According to SevenNet-0 (machine-learned potential), ordered Mg0.5Cd0.5S in P-4m2, tetragonal (on the lattice of MgCdSe2) has an elastic constant C44 of 25.57 GPa, a Poisson's ratio (Hill average) of 0.209, a longitudinal speed of sound in a polycrystal of 4.255 km/s, a transverse speed of sound in a polycrystal of 2.582 km/s and an elastic Debye temperature of 278.4 K.
At the LDA level, palladium disulfide in Pnnm, orthorhombic (+3.6% biaxial strain in the (100) plane, other dimensions held) shows a density of states within about 0.2 eV of the Fermi level of 0.556 states/eV per atom.
According to r2SCAN, SnMoGe2 in Pmc21 has a density of states within about 0.2 eV of the Fermi level of 0.207 states/eV per atom.
According to PBEsol, Ca3Ta2O3S4 in P6_3, hexagonal has a volume of 18.1 Å³/atom.
According to HSE06, gamma-brass Cu9In4 has a density of states within about 0.4 eV of the Fermi level of 0.137 states/eV per atom.
According to MS-PBEl, V5Ga4 in I4/mmm, tetragonal (on the lattice of V5Al4) has a density of states within about 0.2 eV of the Fermi level of 0.479 states/eV per atom.
At the PBEsol level, Mn2FeAl3 in P4/mmm, tetragonal shows a formation energy of -0.29 eV/atom.
According to r2SCAN, RbTe in P-62m, hexagonal (at 2 GPa) has a volume of 43.1 Å³/atom.
At the PBEsol level, niobium in Im-3m, cubic (+1.6% biaxial strain in the (110) plane) shows a volume of 17.6 Å³/atom. Experimentally, unstrained Nb (Im-3m) has a volume of 17.98 Å³/atom (diffraction).
At the HSE06 level, SrZnSi in P-6m2 shows a calculated band gap of 0.00 eV.
At the HSE06 level, NbSn2S3Se3 in R3, rhombohedral (at 6 GPa) shows a calculated band gap of 0.00 eV.
At the r2SCAN level, LaCrO3 in Pnma (remark: not the ground state) shows a density of 6.689 g/cm³, a mean distance to the nearest neighbour of 2.072 Å, a lattice constant a of 5.514 Å, a lattice constant b of 7.791 Å, a lattice constant c of 5.522 Å and a mean distance from the Cr site to its 6 nearest neighbours of 1.990 Å. When LaCrO3 (Pnma) is measured, the density is 6.74 g/cm³ (perovskite) and a = 3.88 Å (perovskite, on the paper's own axes).
At the OFR2 level, CoCr2Se4 in C2/m, monoclinic (+1.5% biaxial strain in the (001) plane) shows a net magnetic moment of 1.00 μB/atom.
According to r2SCAN, Sr4CuAuAs2 in P4/mmm, tetragonal has an elastic Debye temperature of 241.3 K.
At the r2SCAN level, manganese aluminum in Pm-3m, cubic (+0.8% biaxial strain in the (001) plane) shows a net magnetic moment of 1.60 μB/atom.
According to r2SCAN+SOC, Ti6RuRh in I4/mmm has a volume of 15.8 Å³/atom.
According to MVS, alpha-silver gallium oxide in R-3m, rhombohedral (+0.75% biaxial strain in the (0001) plane) has a hole mass (harmonic mean over directions) of 0.977 m_e.
According to r2SCAN, Sc2ZnCoGa4 in Amm2, orthorhombic has a density of 6.441 g/cm³, a mean distance to the nearest neighbour of 2.536 Å, a lattice constant a of 6.461 Å, a lattice constant b of 4.064 Å, a lattice constant c of 9.683 Å and a mean distance from the Zn site to its 9 nearest neighbours of 2.645 Å.
According to mBEEF, TiTaFeCo in F-43m (-1% biaxial strain in the (001) plane) has a volume of 13.4 Å³/atom.
At the r2SCAN+rVV10 level, ordered AlAs0.75Sb0.25 in I2_12_12_1, orthorhombic shows an onset of strong absorption (10 per μm) of 2.837 eV, a reflectance at 589 nm of 30.43 %, a refractive index at 589 nm of 3.459, an extinction coefficient at 589 nm of 0.061, a refractive index at 193 nm of 1.230 and an extinction coefficient at 193 nm of 2.608.
At the MACE-MPA-0 (machine-learned potential) level, Sn4N in Cmce, orthorhombic shows a lowest optical phonon at the zone centre (negative if imaginary) of -239.0 cm⁻¹.
At the PBEsol level, Hf3Fe4Al in R-3m shows a density of states within about 0.2 eV of the Fermi level of 0.858 states/eV per atom.
At the PBEsol level, Mn2Ga3 in P-3m1 (no spin) shows a volume of 14.2 Å³/atom.
At the PBEsol level, La2S2HF in P-6m2, hexagonal shows a static dielectric constant of 17.2.
At the r2SCAN level, Fe7Sn in I4/mmm, tetragonal (-3% uniaxial strain along [001]) shows a density of states within about 0.2 eV of the Fermi level of 0.487 states/eV per atom, a spin polarisation near the Fermi level of -29.46 % and a largest spin moment on one atom of 2.692 μB.
At the r2SCAN level, In5GaP4Sb2 in Pmm2, orthorhombic (on the lattice of In5GaAs4Sb2) shows a mean distance to the nearest neighbour of 2.658 Å and a mean distance from the P site to its 4 nearest neighbours of 2.610 Å.
According to WC, MgZn2O3 in P-3m1, trigonal (-0.8% biaxial strain in the (0001) plane) has an energy relative to the unstrained cell of 1.169 meV/atom and a mean in-plane stress, positive in tension of -2.676 GPa.
According to r2SCAN, Mn8C in Fm-3m (remark: doubtful) has a lowest optical phonon at the zone centre (negative if imaginary) of 116.7 cm⁻¹.
According to HSE06, MnTiSb2 in P-3m1, trigonal has a bulk modulus of 69 GPa.
According to MACE-MPA-0 (machine-learned potential), Mg7SnO8 in R-3m, rhombohedral has a volume of 10.4 Å³/atom.
At the HSE06 level, HgInGa4Se8 in P-42m, tetragonal (-0.5% biaxial strain in the (001) plane) shows a density of states within about 0.4 eV of the Fermi level of 0.246 states/eV per atom.
At the r2SCAN level, Ba5As2OSe in P4/mmm, tetragonal shows a mean electron effective mass of 0.32 m_e.